Computed values

Within DFT-PBEsol, InN (indium(III) nitride) (-0.8% biaxial strain in the (0001) plane) is found to have a K0 of 141 GPa. In experiments on unstrained InN (wurtzite, P63mc), the bulk modulus is 139 GPa (X-ray).

Within DFT-PBEsol, rock-salt MgS (Fm-3m) (+3% shear strain between [110] and [001]) is found to have a K0 of 78 GPa. Experiment gives unstrained MgS (Fm-3m) a bulk modulus of 78.9 GPa.

Hf2VTiN4 (I4/mmm) was studied in DFT-PBEsol (remark: not the ground state), where its K0 equals 266 GPa.

NbMo5Pt2 (P-4m2, #115) was studied in PET-OMat-S (machine-learned potential), where its K0 equals 239 GPa.

Within PET-OMAD-S (machine-learned potential), Heusler ScPd2Al (Fm-3m, #225) is found to have a K0 of 133 GPa.

Pd2GeSi (Pmm2, #25) was studied in MACE-MPA-0 (machine-learned potential), where its K0 equals 123 GPa.

Pd (palladium) was studied in DFT (LDA), where its K0 equals 228 GPa. When it is measured, the bulk modulus is 189 GPa (fcc).

Within DFT-PBE, CdPb3F8 (Pm-3m) is found to have a K0 of 73 GPa.

CdTe (cadmium telluride) (at 4 GPa) was studied in DFT-PBEsol, where its K0 equals 60 GPa. As measured, CdTe (F-43m) at ambient pressure has a bulk modulus of 43.7 GPa.

Ta2NbB6 (R-3m) was studied in DFT-PBE, where its K0 equals 300 GPa.

scheelite strontium tungstate was studied in DFT-PBEsol, where its K0 equals 72 GPa. As measured, it has a bulk modulus of 64 GPa.

Within PET-OMAD-S (machine-learned potential), Hf2NbC2N (P3m1) is found to have a K0 of 253 GPa.

AlB2-type HfB2 (P6/mmm) was studied in PET-OMAD-S (machine-learned potential), where its K0 equals 226 GPa. Measurements on HfB2 (P6/mmm) find a bulk modulus of 210 GPa (298 K, derived from measured Young's and shear moduli; common value for TiB2, ZrB2 and HfB2).

V3CdN (Pm-3m, #221) was studied in PET-OMat-S (machine-learned potential), where its K0 equals 180 GPa.

Within PET-OMAD-S (machine-learned potential), LuTl3 (Pm-3m) is found to have a K0 of 45 GPa.

LuLi (Pm-3m) (on the lattice of LuAu) was studied in DFT-PBEsol, where its K0 equals 46 GPa.

GaP (gallium(III) phosphide) was studied in DFT-PBEsol, where its K0 equals 85 GPa. Experiment gives it a bulk modulus of 88 GPa (zincblende).

HgZn2SeTe2 (I-4m2, #119) was studied in DFT-PBEsol, where its K0 equals 51 GPa.

K4ZnAs2 (R-3m, #166) was studied in DFT-PBEsol, where its K0 equals 16 GPa.

ScGaN2 (R-3m) (-0.5% biaxial strain in the (0001) plane) was studied in DFT-PBEsol, where its K0 equals 227 GPa.

InBN2 (P-4m2, #115) was studied in PET-OMAD-S (machine-learned potential), where its K0 equals 214 GPa.

ScInN2 (R3m) was studied in DFT-PBEsol, where its K0 equals 142 GPa.

rock-salt ScS (Fm-3m) was studied in DFT-PBEsol, where its K0 equals 111 GPa.

ZnTe (zinc telluride) (-2.4% biaxial strain in the (001) plane) was studied in DFT-PBEsol, where its K0 equals 57 GPa. In the lab, unstrained ZnTe (zincblende, F-43m) shows a bulk modulus of 51 GPa.

Within PET-OMAD-S (machine-learned potential), NaCl-type strontium sulphide is found to have a K0 of 51 GPa. When it is measured, the bulk modulus is 58 GPa (powder).

Na2O (disodium oxide) (Fm-3m, #225) was studied in DFT-PBE, where its K0 equals 45 GPa. When it is measured, the bulk modulus is 55.6 GPa (synchrotron powder X-ray diffraction in a diamond anvil cell).

Within PET-MAD-S 1.6 (machine-learned potential), HfSnC2 (P-4m2) is found to have a K0 of 144 GPa.

CsBr (Pm-3m) (on the lattice of CsCl) was studied in DFT-PBEsol, where its K0 equals 29 GPa. In the lab, unstrained CsBr (phase not stated) shows a bulk modulus of 15.8 GPa (298 K, adiabatic, from single-crystal elastic constants, ultrasonic).

LiScAl6 (Fm-3m) was studied in optB88-vdW, where its K0 equals 68 GPa.

TaWMoP3 (P3m1, #156) was studied in DFT-r2SCAN, where its K0 equals 229 GPa.

Within MACE-MPA-0 (machine-learned potential), Al2PAs (R-3m, #166) is found to have a K0 of 93 GPa.

Within DFT-PBEsol, TiFe (Pm-3m) is found to have a K0 of 210 GPa.